Crystal & Symmetry & System & measured & Method & Remark & Result \\
\hline
spinel ZnAl$_{2}$Se$_{4}$ & - & - & ZnAl2Se4 (I-4): band gap = 3.52 eV (13 K, optical energy gap) & HSE06 & - & calculated electronic band gap 2.56 eV \\
HfTa3C2 & P63/mmc & neutral C vacancy, 48-atom cell, from the pure elements & - & optPBE-vdW & doubtful: it includes the strain energy of another functional's geometry & E$_{form}$ 1.65 eV \\
BaMgSnAs2 & Cmc21 & (100) surface, 6.8 Å film & - & PBEsol & - & mean density of states in a window of roughly ±0.2 eV centred on E$_{F}$ 0.287 states/eV per atom \\
Rb2MoCl4Br2 & I4/mmm & - & - & PET-OMat-S (machine-learned potential) & - & mean atomic volume 31.9 Å³ per atom \\
anatase TiO$_{2}$ & - & (101) face, 10.5-Å-thick slab & TiO2 (anatase, I41/amd): mean surface energy = 0.74 J/m² (anhydrous surface) & HSE06 & - & surface energy per unit area 0.56 J m-2 \\
Sc$_{3}$RhGa$_{3}$Si$_{2}$ (scandium rhodium gallium silicide) & P31m & Mg$_{Sc}$ center, sublattice concentration 1/9 & - & MACE-MPA-0 (machine-learned potential) & - & energy of substitution 1.59 eV \\
Zr$_{5}$C$_{3}$Sn$_{2}$ & P-1 & neutral V$_{Zr}$ center (site 2 of 3), 30-atom simulation cell, with respect to the elemental phases & - & PBEsol & - & E$_{form}$ 4.92 eV \\
Rb$_{2}$LiRhBr$_{6}$ (rubidium lithium rhodium bromide) & P-3m1 & (10-10) face, 12.6-Å-thick slab & - & HSE12s+SOC & - & ionization energy 6.53 eV \\
NiBiTe & P3m1 & In substituting for Bi, 1 in 9 & - & BLYP & - & mean density of states in a window of roughly ±0.4 eV centred on E$_{F}$ 0.472 states/eV per atom \\
parkerite-type Ni$_{3}$Bi$_{2}$Se$_{2}$ & - & Pd$_{Ni}$ center (site 1 of 3), sublattice concentration 1/12 & - & SevenNet-0 (machine-learned potential) & - & energy of substitution -0.28 eV \\
Ti$_{5}$Te$_{8}$ (titanium telluride) & C2/m & neutral C$_{i}$ center, 26-atom cell, Te-rich growth conditions & - & optB86b-vdW & doubtful: it includes the strain energy of another functional's geometry & E$_{form}$ 1.75 eV \\
intermetallic MgZrPtAg & F-43m & (110) face, 9.3-Å-thick slab & - & mBEEF & - & work function Φ 4.03 eV \\